Calculations on hexagonal PtSn (+1.2% shear strain between [11-20] and [1-100]) with LDA yield a density of electronic states g(E) within roughly 0.2 eV on either side of the Fermi level of 0.365 states/eV per atom, a Fermi velocity averaged over the Fermi surface of 9.723 10⁵ m/s, a strain-induced change in total energy of 0.118 meV/atom and a shear stress of 0.191 GPa.
With GGA-PBEsol, we obtain for orthorhombic VSiCSn [No. 25] a density of electronic states g(E) within roughly 0.2 eV on either side of the Fermi level of 0.761 states/eV per atom, a spin polarisation of the electronic states near the Fermi level of 61.92 % and a highest spin magnetic moment among all atomic sites of 2.109 Bohr magnetons.
Calculations on CuAu-type NbIr (-0.8% biaxial strain in the (100) plane) with LDA yield a density of electronic states g(E) within roughly 0.2 eV on either side of the Fermi level of 0.804 states/eV per atom and a Fermi velocity averaged over the Fermi surface of 6.216 10⁵ m/s.
Calculations on trigonal Au5Ag4Sb [No. 156] (at 16 GPa) with SOGGA yield a density of electronic states g(E) within roughly 0.2 eV on either side of the Fermi level of 0.262 states/eV per atom.
Calculations on NpSb [Fm-3m] with HSE12s yield a density of electronic states g(E) within roughly 0.2 eV on either side of the Fermi level of 0.992 states/eV per atom, a spin polarisation of the electronic states near the Fermi level of 78.89 % and a highest spin magnetic moment among all atomic sites of 3.529 Bohr magnetons. Experimentally, it has an ordered moment of 2.5 μB (polycrystal, for Np).
Calculations on tetragonal SrMg6Al2 [No. 123] (-0.75% biaxial strain in the (001) plane) with HSE06 (remark: doubtful) yield a density of electronic states g(E) within roughly 0.2 eV on either side of the Fermi level of 0.310 states/eV per atom.
Calculations on tetragonal Ti2ZrCo3 [No. 123] with N12 yield a density of electronic states g(E) within roughly 0.2 eV on either side of the Fermi level of 0.936 states/eV per atom.
Calculations on monoclinic Y3Sc3C2 [No. 12] (C2/m order with 50% unlike pairs) with HSE06 yield a density of electronic states g(E) within roughly 0.2 eV on either side of the Fermi level of 0.665 states/eV per atom.
With WC, we obtain for tetragonal La2Mg5Si3 [No. 99] a density of electronic states g(E) within roughly 0.2 eV on either side of the Fermi level of 0.417 states/eV per atom.
Calculations on Rh2MnIn [P4/mmm] with LDA yield a density of electronic states g(E) within roughly 0.2 eV on either side of the Fermi level of 0.721 states/eV per atom, a Fermi velocity averaged over the Fermi surface of 2.261 10⁵ m/s, a spin polarisation of the electronic states near the Fermi level of 69.84 % and a highest spin magnetic moment among all atomic sites of 3.568 Bohr magnetons.
Calculations on La4SnSe3 [I4/mmm] (-1.5% uniaxial strain along [110]) with AM05 yield a density of electronic states g(E) within roughly 0.2 eV on either side of the Fermi level of 0.449 states/eV per atom.
Calculations on trigonal Hf3TaBi2As2 [No. 156] with r²SCAN yield a density of electronic states g(E) within roughly 0.2 eV on either side of the Fermi level of 0.347 states/eV per atom, a G_H of 57.63 GPa, a VRH Young's modulus of 148.7 GPa, an elastic stiffness c11 of 163.8 GPa, an elastic stiffness c12 of 87.21 GPa and an elastic stiffness c13 of 94.20 GPa.
With GGA-PBEsol, we obtain for orthorhombic Nb2Ir5Mn [No. 38] a density of electronic states g(E) within roughly 0.2 eV on either side of the Fermi level of 0.617 states/eV per atom, a spin polarisation of the electronic states near the Fermi level of -26.32 % and a highest spin magnetic moment among all atomic sites of 2.153 Bohr magnetons.
Calculations on trigonal Nb3WAl2C2 [No. 156] with WC yield a density of electronic states g(E) within roughly 0.2 eV on either side of the Fermi level of 0.374 states/eV per atom.
With LDA, we obtain for rhombohedral Zr6GaN [No. 148] (on the lattice of Ti6GaN) a density of electronic states g(E) within roughly 0.2 eV on either side of the Fermi level of 0.776 states/eV per atom.
Calculations on Ti5Cd2 [C2/m] with LDA yield a density of electronic states g(E) within roughly 0.2 eV on either side of the Fermi level of 1.389 states/eV per atom.
With SCC-DFTB (tight binding), we obtain for bcc Ag (+3.6% uniaxial strain along [001]) a density of electronic states g(E) within roughly 0.2 eV on either side of the Fermi level of 0.346 states/eV per atom, a Fermi velocity averaged over the Fermi surface of 11.55 10⁵ m/s, a strain-induced change in total energy of -2.604 meV/atom and an applied uniaxial stress (σ > 0 for tension) of -0.393 GPa.
With GGA-PBEsol, we obtain for tetragonal NbPt2Al5 [No. 139] a density of electronic states g(E) within roughly 0.2 eV on either side of the Fermi level of 0.418 states/eV per atom, a G_H of 66.92 GPa, a VRH Young's modulus of 174.0 GPa, an elastic stiffness c11 of 217.2 GPa, an elastic stiffness c12 of 85.46 GPa and an elastic stiffness c13 of 118.3 GPa.
Calculations on monoclinic ScCoTiSi2 [No. 12] (+3% biaxial strain in the (100) plane) with r²SCAN yield a density of electronic states g(E) within roughly 0.2 eV on either side of the Fermi level of 0.613 states/eV per atom, a strain-induced change in total energy of 22.55 meV/atom and a mean in-plane stress σ_∥ (positive = tensile) of 7.955 GPa.
With GGA-PBEsol, we obtain for orthorhombic Y2Pt2In [No. 71] (on the lattice of Y2Ni2In) a density of electronic states g(E) within roughly 0.2 eV on either side of the Fermi level of 0.648 states/eV per atom.
With r²SCAN, we obtain for tetragonal Hf3VCo4 [No. 123] (-1% biaxial strain in the (001) plane) a density of electronic states g(E) within roughly 0.2 eV on either side of the Fermi level of 0.424 states/eV per atom, a spin polarisation of the electronic states near the Fermi level of 66.03 % and a highest spin magnetic moment among all atomic sites of 1.441 Bohr magnetons.
With rSCAN, we obtain for rock-salt ZnSe (at 4 GPa) a density of electronic states g(E) within roughly 0.2 eV on either side of the Fermi level of 0.262 states/eV per atom and a Fermi velocity averaged over the Fermi surface of 4.369 10⁵ m/s.
Calculations on tetragonal ZnGeAs2 [No. 115] with WC yield a density of electronic states g(E) within roughly 0.2 eV on either side of the Fermi level of 0.065 states/eV per atom.
With r²SCAN, we obtain for orthorhombic LaAuCu2 [No. 63] a density of electronic states g(E) within roughly 0.2 eV on either side of the Fermi level of 0.508 states/eV per atom and an E − E(Amm2) of -0.080 meV/atom.
With HSE06, we obtain for tetragonal Nb2Mo5 [No. 139] (+1.6% uniaxial strain along [110], other dimensions held) a density of electronic states g(E) within roughly 0.2 eV on either side of the Fermi level of 0.404 states/eV per atom.
Calculations on HfZrSiSe6 [P3m1] with LDA yield a density of electronic states g(E) within roughly 0.2 eV on either side of the Fermi level of 0.450 states/eV per atom.
Calculations on orthorhombic CePtIn2 [No. 63] with r²SCAN (remark: doubtful: the cell isn't fully relaxed) yield a density of electronic states g(E) within roughly 0.2 eV on either side of the Fermi level of 0.808 states/eV per atom, a spin polarisation of the electronic states near the Fermi level of 21.69 % and a highest spin magnetic moment among all atomic sites of 1.038 Bohr magnetons.
Calculations on tetragonal HfFe4Zn2Ge [No. 123] with PBEsol+SOC yield a density of electronic states g(E) within roughly 0.2 eV on either side of the Fermi level of 0.948 states/eV per atom, a highest spin magnetic moment among all atomic sites of 1.588 Bohr magnetons and a largest magnitude of the atomic orbital moment μ_L of 0.058 Bohr magnetons.
Calculations on rhombohedral IrNiSi4 [No. 166] (+1.6% uniaxial strain along [0001], other dimensions held) with LDA yield a density of electronic states g(E) within roughly 0.2 eV on either side of the Fermi level of 0.230 states/eV per atom, a strain-induced change in total energy of 3.159 meV/atom and an applied uniaxial stress (σ > 0 for tension) of 4.200 GPa.
With GGA-PBEsol, we obtain for Rh2NiAl4 [R-3m] (-4.5% biaxial strain in the (0001) plane) a density of electronic states g(E) within roughly 0.2 eV on either side of the Fermi level of 0.260 states/eV per atom, a strain-induced change in total energy of 56.28 meV/atom and a mean in-plane stress σ_∥ (positive = tensile) of -14.26 GPa.
With LDA, we obtain for ZrPt2Se3Te3 [P3m1] a density of electronic states g(E) within roughly 0.2 eV on either side of the Fermi level of 0.272 states/eV per atom.
Calculations on tetragonal Au2CuPbTe4 [No. 121] with HSE06 yield a density of electronic states g(E) within roughly 0.2 eV on either side of the Fermi level of 0.392 states/eV per atom, a G_H of 15.20 GPa, a VRH Young's modulus of 41.46 GPa, an elastic stiffness c11 of 62.80 GPa, an elastic stiffness c12 of 43.81 GPa and an elastic stiffness c13 of 45.25 GPa.